DFT results

[HSE06@PBE] Ba3O4Sn, nanosheet, uniaxial Δa/a_0 = -1%, with a the shortest lattice vector: calculated minimum direct band gap = 1.404 eV
[rSCAN] hexagonal ORb [P63/mmc]: calculated minimum direct band gap = 2.705 eV
[HSE06] S4Se2W3, nanosheet: calculated minimum direct band gap = 2.419 eV
[HSE06@PBE] monoclinic Cd4HgS6Zn [Cm], at a pressure of 3 GPa: calculated minimum direct band gap = 1.794 eV
[PBE] tetragonal GeSi11 [P-4m2], (001) biaxial strain, ε_∥ = +3.6%, ε_⊥ = 0: calculated minimum direct band gap = 0.422 eV
[PBEsol] rhombohedral AlInMgO4 [R3m], uniaxially strained by +2.4% along [0001]: calculated minimum direct band gap = 2.718 eV
[revPBE+D3(BJ)] rhombohedral CuGaSTe [R3m] (remark: doubtful: the gap is so narrow that the bands may be crossed or inverted): calculated minimum direct band gap = 0.530 eV
[PBE0@PBE] YGaAl4N6 [Cm], -0.5% biaxial strain in the (001) plane: calculated minimum direct band gap = 4.864 eV
[HSE06@PBE] tetragonal LaNaO7Ta2 [P4/mmm]: calculated minimum direct band gap = 4.280 eV
[PBE] cubic I2Sr [Fm-3m], (001) biaxial strain, ε = +3%: calculated minimum direct band gap = 3.047 eV
[PBE0@PBE] LiBiO3 [R3c], at 12 GPa: calculated minimum direct band gap = 2.985 eV [observed: LiBiO3 (Pccn) at ambient pressure: optical gap = 1.8 eV (diffuse reflectance)]
[HSE06] Sn5Si3 [Cm]: calculated minimum direct band gap = 0.171 eV
[r2SCAN] defect chalcopyrite HgGa2Se4 [I-4], -1% biaxial strain in the (110) plane: calculated minimum direct band gap = 1.363 eV [observed: unstrained HgGa2Se4 (thiogallate, I-4): smallest direct gap = 1.95 eV (300 K, optical)]
[revPBE] β-NaFeO2-type GeN2Zn: calculated minimum direct band gap = 1.988 eV [observed: band gap = 3.2 eV]
[rev-vdW-DF2] monoclinic NbO5Ta [Pm], uniaxially strained by +1% along [100]: calculated minimum direct band gap = 2.578 eV
[HSE06@PBE] monoclinic SSe5Zn6 [Cm]: calculated minimum direct band gap = 2.387 eV
[AM05] wurtzite GaP [P63mc], -1.5% biaxial strain in the (0001) plane, other dimensions held: calculated minimum direct band gap = 1.465 eV [observed: GaP (P63mc): band gap = 2.19 eV (nanostructure, film, 10 K, photoluminescence excitation)]
[PBE0@PBE] LaLuAl2O6 [Pmma]: calculated minimum direct band gap = 6.860 eV
[r2SCAN] AgBiSe2 [P3m1]: calculated minimum direct band gap = 1.455 eV
[HSE06] trigonal ordered Sc0.25In0.5Ga0.25N [P3m1]: calculated minimum direct band gap = 1.822 eV
[PBE+D3] beta-CK2O3 [C2/c], uniaxially strained by +1.5% along [010]: calculated minimum direct band gap = 4.112 eV
[r2SCAN] orthorhombic O5Ta2 [Cmmm], initial space group P2/m: calculated minimum direct band gap = 3.322 eV [observed: O5Ta2 (Amm2): band gap = 4.0 eV (powder, diffuse reflectance)]
[PBEsol] trigonal HfS3SeSn [P3m1], uniaxially strained by +2.4% along [1-100]: calculated minimum direct band gap = 1.242 eV
[GW (G0W0 from PBE)] rutile O2Sn [P42/mnm]: calculated minimum direct band gap = 2.075 eV [observed: band gap = 3.8 eV (rutile, powder, UV-vis-NIR diffuse reflectance)]
[LDA] vacancy-ordered double perovskite Cs2HfI6: calculated minimum direct band gap = 1.843 eV
[r2SCAN+rVV10] trigonal Bi3GeS7Sc [P3m1]: calculated minimum direct band gap = 1.159 eV
[GW (G0W0 from PBE)] triclinic Al3AsGa3P5 [P1], at a pressure of 2 GPa: calculated minimum direct band gap = 2.178 eV
[HSE06@PBE] MgO3Si ilmenite: calculated minimum direct band gap = 8.466 eV [observed: MgO3Si (enstatite, Pbca): band gap = 8.8 eV (300 K, normal-incidence specular reflectance)]
[r2SCAN] orthorhombic ordered Sn0.5Ge0.5N [Ima2]: calculated minimum direct band gap = 1.653 eV
[PBEsol] trigonal Mg3SeTe2 [P-3m1]: calculated minimum direct band gap = 1.449 eV
[HSE06@PBE] orthorhombic HfMoO5 [Pmn21], uniaxially strained by -1.2% along [010]: calculated minimum direct band gap = 2.436 eV
[HSE06@PBE] SiGe [Cm], +1.5% shear strain between [010] and [001]: calculated minimum direct band gap = 1.446 eV